First-principles data

At the DFT (PBEsol) level, a neutral B vacancy (site 1 of 2) in La3B4 in Immm (35-atom cell) shows a density of states within about 0.4 eV of the Fermi level of 0.695 states/eV per atom. According to GAM, a neutral O interstitial defect in N₆NbTi₄Zr in P3m1 (48-atom cell, from the pure elements) (remark: doubtful: it includes the strain energy of another functional's geometry) has a formation energy of 1.97 eV. According to DFT (PBEsol), the (100) surface plane of AsCuOPd in P4/nmm (7.8 Å film) has a computed band gap of 0.00 eV. According to DFT (r2SCAN), CuIr₂Ta in I4/mmm has a computed band gap of 0.00 eV. At the DFT (r2SCAN) level, P substituting for Ge (site 4 of 7) in Ge₅Sn in Pmm2 (1 in 20) shows a lattice constant a of 4.151 Å, a lattice constant b of 12.36 Å, a lattice constant c of 5.802 Å, a mean distance from the doped site to its 4 nearest neighbours of 2.438 Å and a change in volume per atom of 0.098 %. According to DFT (PBEsol), K2CdSnS4 in I-42m has a bulk modulus of 26 GPa. According to PBEsol+DMFT, FeGeNi₆ in P4/mmm has a largest lasting moment of a d shell in the paramagnet of 2.603 μB and a largest instantaneous moment of a d shell of 2.807 μB. At the BLYP level, Sn substituting for In (next to 3 P and 1 Sb) in GaIn₃P₂Sb₂ in P3m1 (8.33% Sn) (remark: doubtful: the moment doesn't fit the electron count, so bands are partly filled on this k-mesh) shows a net spin moment of the cell of 0.538 μB and a largest spin moment on one atom of 0.097 μB. At the hybrid DFT (HSE06) level, Ag substituting for Sr (8-fold site) in O₇Sn₂Sr₃ in Cmcm (1 in 6) shows a computed widest gap near the Fermi level of 1.871 eV, a computed gap between filled and empty levels of 0.724 eV, a net spin moment of the cell of 1 μB and a largest spin moment on one atom of 0.360 μB. At the DFT (r2SCAN) level, O substituting for N (site 2 of 2) in CN₂Nb₆ in P312 (1 in 6) shows a lattice constant a of 5.336 Å, a lattice constant c of 4.971 Å, a mean distance from the doped site to its 6 nearest neighbours of 2.197 Å and a change in volume per atom of 0.043 %. At the r2SCAN+D3(BJ)-ATM level, the (11-20) surface plane of Cd₃STe₂ in P3m1 (8.9 Å film) shows an electron affinity of 3.89 eV. At the DFT (PBEsol) level, a neutral Si-on-Al antisite in AlN₃SiSr in P2₁ (48-atom cell) (remark: doubtful) shows a net spin moment of the cell of 0.227 μB and a largest spin moment on one atom of 0.010 μB. According to hybrid DFT (HSE06), a neutral native W interstitial in MoSe₈TiW₂ in Pmm2 (24-atom cell) (remark: doubtful: the cells may differ in a second way, such as a distortion that only some of them made, so their differences needn't come from the stated change) has a density of states within about 0.4 eV of the Fermi level of 0.234 states/eV per atom. At the r2SCAN+SOC level, the (100) surface plane of NbW₄ in C2/m (6.5 Å film) shows a density of states within about 0.2 eV of the Fermi level of 1.023 states/eV per atom. According to optPBE-vdW, a freestanding sheet of Hf₂Se₁₀TiZr₂ in Cm (2 layers) has an ionization potential of 5.63 eV. At the DFT (r2SCAN) level, the (11-20) surface plane of CoNi₂Zn in R-3m (5.0 Å film) shows a density of states within about 0.2 eV of the Fermi level of 0.855 states/eV per atom, a spin polarisation near the Fermi level of -67.14 % and a largest spin moment on one atom of 2.130 μB. At the DD-r2SCANH level, a neutral Ti-on-Sr antisite in O₆Sr₂TiZr in C2/m (30-atom cell) shows a computed widest gap near the Fermi level of 1.957 eV, a computed gap between filled and empty levels of 1.747 eV, a net spin moment of the cell of 2 μB and a largest spin moment on one atom of 0.805 μB. At the HSE12s level, Sc₅Se₅Te in P-1 shows a density of states within about 0.4 eV of the Fermi level of 0.369 states/eV per atom. According to r2SCAN+rVV10, the (100) surface plane of Fe₄Ge₆Hf in I-42m (9.1 Å film) (remark: doubtful: the run may have ended in a false, metastable or unconverged electronic or spin state) has a net magnetic moment of 0.43 μB per atom. According to DFT (r2SCAN), O substituting for C (site 4 of 6) in AlC₃Ta₂Ti₂ in P3m1 (4.17% O) has a density of states within about 0.4 eV of the Fermi level of 0.297 states/eV per atom. At the vdW-DF-C09 level, the (110) surface plane of IrNb₃Pt₂ in P4/mmm (6.0 Å film) shows a work function of 4.23 eV. According to r2SCAN+rVV10, Heusler NbNi₂Sn has a volume of 14.4 Å³ per atom. When it is measured, the volume is 14.58 Å³/atom (diffraction). At the SG4 level, the (100) surface plane of AsOY in Imm2 (9.8 Å film) (remark: doubtful: the cell's symmetry or starting geometry may have kept it from a lower structure) shows a work function of 3.71 eV. At the TASK level, O₄ScTa in P2/m (remark: doubtful) shows a hole mass (harmonic mean over directions) of 2.570 m_e.